DFT results

Calculations on rhombohedral Sc<sub>4</sub>AgNi<sub>2</sub>Mg (space group R-3m) with DFT-HSE06 yield a mean density of states in a window of roughly ±0.2 eV centred on E<sub>F</sub> of 0.667 states/eV per atom.
Calculations on tetragonal ZrScTi<sub>2</sub>Ni<sub>8</sub>Ga<sub>4</sub> (space group I4/mmm) with PET-OMat-S (machine-learned potential) yield an E<sub>f</sub> of -0.5 eV/atom.
With DFT-r2SCAN, we obtain for 15R-SiC (+1.5% shear strain between [11-20] and [1-100]) a directionally averaged hole effective mass (harmonic mean) of 0.682 m₀, an energy difference ΔE with respect to the unstrained lattice of 1.516 meV atom⁻¹ and a τ of 3.136 GPa. Experiment gives unstrained SiC (α, hexagonal, P63mc) a hole mass of 1 m_e.
Calculations on rhombohedral B<sub>5</sub>P<sub>2</sub>NSb<sub>2</sub> (space group R3m) with PET-OMat-S (machine-learned potential) yield a softest optical mode frequency at q = 0 (negative if unstable) of -223.2 1/cm.
Calculations on rhombohedral GaAlAs<sub>2</sub> (space group R3m) with DFT-PBEsol yield a m<sub>e</sub>* of 0.06 m₀.
With DFT-HSE06, we obtain for orthorhombic HfSn<sub>2</sub>SiO<sub>8</sub> (space group Pmm2) a volume of 11 Å3/atom.
Calculations on monoclinic Hf<sub>2</sub>SnSe<sub>4</sub>Te<sub>2</sub> (space group C2/m) (on the lattice of Hf2TiSe4Te2) with r2SCAN+D3(BJ) yield a mean density of states in a window of roughly ±0.2 eV centred on E<sub>F</sub> of 0.199 states/eV per atom.
With DFT (LDA), we obtain for fcc Cu (-1.5% uniaxial strain along [001]) a calculated bandgap energy of 0.0 eV. Experimentally, unstrained Cu (Fm-3m) has a band gap of 0 eV (a metal, no gap).